First-principles data

1. beta-MoB2 (space group R-3m), Se substituting for B (site 1 of 2), 1 in 16: r2SCAN length of lattice vector a 3.061 Å, c lattice constant 21.16 Å, average distance from the impurity site to the 3 nearest atoms 2.137 Å, volume change per atom 4.638 %
2. trigonal Cd<sub>7</sub>HgS<sub>6</sub>Te<sub>2</sub> (space group P3m1), As<sub>S</sub> defect (site 1 of 6), site fraction 1/18: r2SCAN length of lattice vector a 4.276 Å, c lattice constant 28.09 Å, average distance from the impurity site to the 4 nearest atoms 2.584 Å, volume change per atom 0.239 %
3. ScAlO3 perovskite (space group Pnma), Ru substituting for Al, 1 in 8: HSE06 length of lattice vector a 5.243 Å, unit-cell parameter b 7.264 Å, c lattice constant 4.945 Å, average distance from the impurity site to the 6 nearest atoms 2.015 Å, volume change per atom 1.812 %
4. tetragonal CaZn<sub>3</sub>Al (space group I4mm): r2SCAN length of lattice vector a 4.246 Å, c lattice constant 10.58 Å, theoretical density 4.585 g cm⁻³, mean nearest-neighbor separation 2.660 Å, separation of the closest pair of atoms 2.501 Å
5. tetragonal Pd<sub>4</sub>Au<sub>3</sub>Sn (space group I4/mmm): r2SCAN length of lattice vector a 4.227 Å, c lattice constant 14.75 Å, theoretical density 14.31 g cm⁻³, mean nearest-neighbor separation 2.791 Å, separation of the closest pair of atoms 2.784 Å
6. rhombohedral Sc<sub>3</sub>RhPt<sub>3</sub> (space group R-3), Zr<sub>Sc</sub> defect, 8.33% Zr doping: r2SCAN length of lattice vector a 12.24 Å, c lattice constant 5.553 Å, average distance from the impurity site to the 8 nearest atoms 2.783 Å, volume change per atom 0.501 %
7. rhombohedral Al<sub>6</sub>C<sub>3</sub>N<sub>2</sub> (space group R-3m): r2SCAN length of lattice vector a 3.254 Å, c lattice constant 40.23 Å; vs observed: a = 3.248, c = 40.03 Å (diffraction)
8. monoclinic AuKCl2 (space group C2/m): r2SCAN length of lattice vector a 8.524 Å, unit-cell parameter b 4.825 Å, c lattice constant 7.735 Å, theoretical density 3.391 g cm⁻³, mean nearest-neighbor separation 2.490 Å, β (conventional cell) 109.1 deg
9. monoclinic Sc<sub>3</sub>In<sub>2</sub>AlN<sub>6</sub> (space group P2/m): r2SCAN length of lattice vector a 5.515 Å, unit-cell parameter b 3.160 Å, c lattice constant 7.784 Å, β (conventional cell) 90.32 deg
10. MgTiZn6 (space group P4/mmm), Cd substituting for Mg, 1 in 4: r2SCAN length of lattice vector a 4.011 Å, c lattice constant 7.547 Å, average distance from the impurity site to the 12 nearest atoms 2.827 Å, volume change per atom 0.323 %
11. rhombohedral MgFeC<sub>2</sub>O<sub>6</sub> (space group R-3), Al<sub>Fe</sub> defect, site fraction 1/4: r2SCAN length of lattice vector a 4.634 Å, c lattice constant 15.05 Å, average distance from the impurity site to the 6 nearest atoms 1.950 Å, volume change per atom -1.197 %
12. HfW2 (space group P63/mmc), Ta substituting for W (6-fold site), 1 in 24: r2SCAN length of lattice vector a 5.399 Å, c lattice constant 8.685 Å, average distance from the impurity site to the 6 nearest atoms 2.715 Å, volume change per atom 0.381 %
13. coesite (SiO<sub>2</sub>) (space group C2/c): r2SCAN length of lattice vector a 7.148 Å, unit-cell parameter b 12.40 Å, c lattice constant 7.134 Å, β (conventional cell) 119.6 deg; vs observed: a = 7.146, b = 12.392, c = 7.178 Å (single crystal, single-crystal X-ray diffraction, on the paper's own axes)
14. orthorhombic Sr<sub>2</sub>Au<sub>3</sub>AgAl<sub>4</sub> (space group C222), Cd<sub>Al</sub> defect (site 3 of 3), site fraction 1/12: r2SCAN length of lattice vector a 6.328 Å, unit-cell parameter b 6.377 Å, c lattice constant 10.72 Å, average distance from the impurity site to the 5 nearest atoms 2.806 Å, volume change per atom 1.494 %
15. monoclinic B<sub>5</sub>N<sub>3</sub>As<sub>2</sub> (space group Cm), Al<sub>B</sub> defect (site 3 of 5), 10% Al doping: r2SCAN length of lattice vector a 9.842 Å, unit-cell parameter b 2.750 Å, c lattice constant 7.560 Å, average distance from the impurity site to the 2 nearest atoms 1.881 Å, volume change per atom 4.912 %
16. tetragonal Cd<sub>2</sub>SnSiAs<sub>4</sub> (space group I-42m), Ag<sub>Cd</sub> defect, site fraction 1/8: r2SCAN length of lattice vector a 5.784 Å, c lattice constant 12.38 Å, average distance from the impurity site to the 4 nearest atoms 2.563 Å, volume change per atom -0.740 %
17. orthorhombic TaVO<sub>5</sub> (space group Pmc2<sub>1</sub>): r2SCAN length of lattice vector a 3.408 Å, unit-cell parameter b 5.155 Å, c lattice constant 12.16 Å
18. orthorhombic BaHg<sub>2</sub> (space group Imma): r2SCAN length of lattice vector a 5.192 Å, unit-cell parameter b 8.144 Å, c lattice constant 8.936 Å
19. tetragonal LaPd<sub>2</sub>Al<sub>4</sub>Si (space group P4/nmm), Au<sub>Pd</sub> defect (5-fold site), site fraction 1/8: r2SCAN length of lattice vector a 6.000 Å, c lattice constant 8.265 Å, average distance from the impurity site to the 5 nearest atoms 2.579 Å, volume change per atom 0.490 %
20. HgZn5Te6 (space group P-4m2), Sb substituting for Te (site 2 of 3), 1 in 12: r2SCAN length of lattice vector a 4.344 Å, c lattice constant 18.78 Å, average distance from the impurity site to the 4 nearest atoms 2.600 Å, volume change per atom -0.340 %
21. rhombohedral LaFAt<sub>2</sub> (space group R3m): HSE06+D3 length of lattice vector a 4.315 Å, c lattice constant 24.83 Å, theoretical density 7.191 g cm⁻³, mean nearest-neighbor separation 2.947 Å, mean interlayer distance 8.276 Å
22. monoclinic ZrSbSe (space group C2/m), Ge<sub>Sb</sub> defect, site fraction 1/10: r2SCAN length of lattice vector a 6.763 Å, unit-cell parameter b 13.20 Å, c lattice constant 3.765 Å, average distance from the impurity site to the 6 nearest atoms 2.870 Å, volume change per atom -1.401 %
23. CsSrF3 (space group Pm-3m), O substituting for F, 1 in 21: HSE06 length of lattice vector a 4.790 Å, average distance from the impurity site to the 2 nearest atoms 2.501 Å, volume change per atom 0.092 %
24. P2S5 (space group C2/c), Se substituting for S (site 2 of 3), 1 in 40: HSE06+D3 length of lattice vector a 12.52 Å, unit-cell parameter b 6.544 Å, c lattice constant 9.754 Å, average distance from the dopant site to its nearest neighbor 2.051 Å, volume change per atom 0.460 %
25. orthorhombic Cd<sub>3</sub>HgS<sub>4</sub> (space group Amm2): r2SCAN length of lattice vector a 4.174 Å, unit-cell parameter b 8.340 Å, c lattice constant 11.78 Å, theoretical density 5.393 g cm⁻³, mean nearest-neighbor separation 2.550 Å, mean S–neighbor distance (4 nearest neighbors) 2.554 Å
26. hexagonal TiCo<sub>6</sub>Sn<sub>6</sub> (space group P6/mmm): PBEsol length of lattice vector a 5.230 Å, c lattice constant 8.392 Å, theoretical density 9.302 g cm⁻³, mean nearest-neighbor separation 2.603 Å, separation of the closest pair of atoms 2.566 Å
27. θ-Al2Cu (space group I4/mcm), Mg substituting for Cu, 6.25% Mg: r2SCAN length of lattice vector a 6.058 Å, c lattice constant 4.791 Å, average distance from the impurity site to the 10 nearest atoms 2.653 Å, volume change per atom 1.781 %
28. Ti3Se4 (space group P63/m), I substituting for Se (4-fold site), 1 in 16: r2SCAN length of lattice vector a 9.893 Å, c lattice constant 3.603 Å, average distance from the impurity site to the 4 nearest atoms 2.839 Å, volume change per atom 1.366 %
29. orthorhombic SrV<sub>3</sub>O<sub>7</sub> (space group Pmmn), Ta<sub>V</sub> defect (9-fold site), site fraction 1/12: r2SCAN length of lattice vector a 5.282 Å, unit-cell parameter b 10.52 Å, c lattice constant 5.421 Å, average distance from the dopant site to its nearest neighbor 1.786 Å, volume change per atom 0.695 %
30. trigonal TaWN<sub>2</sub> (space group P3m1): r2SCAN length of lattice vector a 3.038 Å, c lattice constant 12.38 Å
31. tetragonal Fe<sub>3</sub>Al (space group I4/mmm): PBEsol length of lattice vector a 3.987 Å, c lattice constant 11.40 Å
32. hexagonal CsCoCl<sub>3</sub> (space group P6<sub>3</sub>/mmc): PBEsol length of lattice vector a 7.128 Å, c lattice constant 5.781 Å; vs observed: a = 7.202, c = 6.032 Å (diffraction)